Simulation summary

Calculations on CaAuSb [No. 216] with r2SCAN+rVV10 yield a density of 7.81 g/cm³, an energy above competing phases of 13 meV/atom, a cohesive energy of 3.84 eV/atom and a states at Fermi level of 0.01 per eV per atom.
With r2SCAN, we obtain for Sr2Cu3Co2N3 [No. 99] a computed least direct gap of 0.12 eV.
Calculations on La3Ag3Al2 [No. 11] with r2SCAN yield a formation energy of -0.38 eV per atom.
With r2SCAN+rVV10, we obtain for Nb2Ni3P4 [No. 164] a volume of 13.7 Å³ per atom.
With r2SCAN, we obtain for Ni2Ge [P63/mmc] (no spin) a formation energy of -0.23 eV per atom. In the lab, Ni2Ge (Pnma) shows a formation enthalpy of -26.3 kcal/mol (298 K).
Calculations on MnInO2(BO3) [P4bm] with r2SCAN+U yield a volume of 11.3 Å³ per atom.
Calculations on Sc5S6 [No. 163] with r2SCAN+rVV10 yield a formation energy of -2.18 eV per atom.
With PBEsol+DMFT at 600 K with a fixed double counting, we obtain for tau-manganese aluminum [No. 123] a magnetic ions' share of the states at the poorer edge of the gap by DMFT, taken as 0 if there is no gap or a wide band sets it of 0.00 % and a mean lasting moment of the Mn atoms by DMFT of 2.60 μB.
With r2SCAN+rVV10, we obtain for the CdIn2SiAs4(101) surface [No. 121] a surface energy of 0.87 J/m².
With r2SCAN+U, we obtain for CoTiO3 [R3c] a bulk modulus of 194 GPa.
With r2SCAN, we obtain for BaYO(BO3) [No. 62] a density of 4.86 g/cm³, an energy above competing phases of 82 meV/atom and a cohesive energy of 6.64 eV/atom.
Calculations on LaYIrO5 [P4/m] with r2SCAN yield a largest atomic moment of 0.97 μB, a magnetisation of 0.00 T, a size of the spin polarisation at Fermi level of 0.00 % and a lead of parallel spins over the best other order of -65 meV per magnetic atom.
Calculations on Ta8Mn7In5 [No. 47] with r2SCAN yield a formation energy of -0.06 eV per atom.
Calculations on YHf3N3 [P21/m] with r2SCAN yield a magnetic moment of 0.00 μB per atom.
Calculations on LaFe2GeC [No. 63] with r2SCAN yield a bulk modulus of 107 GPa.
With r2SCAN, we obtain for GdNbSiN4 [No. 15] a magnetic moment of 0.00 μB per atom.
Calculations on Co2NiPt [No. 63] with r2SCAN yield a volume of 12.0 Å³ per atom.
Calculations on AlGe3MoN5 [No. 1] with r2SCAN yield a formation energy of -0.52 eV per atom.
With r2SCAN+U, we obtain for strontium zincate (SrZnO2) [No. 63] a volume of 13.8 Å³ per atom. Measurements on SrZnO2 (Pnma) find a volume of 13.90 Å³/atom (diffraction).
With r2SCAN, we obtain for the TiV2In(100) surface [No. 225] a surface energy of 1.80 J/m².
Calculations on Y2Cu3 [Cmcm] with r2SCAN yield a formation energy of -0.23 eV per atom.
With the RPA on two polymorphs, we obtain for MgSiO3 post-perovskite [Cmcm] a correction by the RPA to the energy above the start of 0.0 meV per atom and an energy above the start by the RPA of 0.0 meV per atom.
With r2SCAN+rVV10, we obtain for the Y2Rh2IrAuHg2(112) surface [No. 47] a surface energy of 1.49 J/m².
Calculations on Sr2NiO4 [No. 155] with r2SCAN+U yield a volume of 13.6 Å³ per atom.
With r2SCAN, we obtain for Li2Nb3O3 [No. 12] a formation energy of -1.91 eV per atom.
Calculations on Li6Ni2MnSc2VMo4O16 [No. 16] with r2SCAN+U yield a density of 5.20 g/cm³ and an energy above competing phases of 88 meV/atom.
With r2SCAN+rVV10, we obtain for YZr2Te3 [No. 194] a volume of 25.6 Å³ per atom.
With r2SCAN, we obtain for the (211) facet of iron monosilicide (FeSi) [No. 221] (spin-unpolarized) a surface energy of 2.32 J/m².
Calculations on Ca3RuO5 [Cc] with r2SCAN yield a formation energy of -2.53 eV per atom.
Calculations on CuInTc2O6 [No. 146] with r2SCAN+U yield a magnetic moment of 0.00 μB per atom.
Calculations on the MgCd2TeSe2(116) surface [No. 119] with r2SCAN+rVV10 yield an ionization energy of 5.91 eV.
With r2SCAN+rVV10, we obtain for Cu3Ni2W2S11 [P3] a density of 5.34 g/cm³, a cohesive energy of 4.51 eV/atom and a states at Fermi level of 0.38 per eV per atom.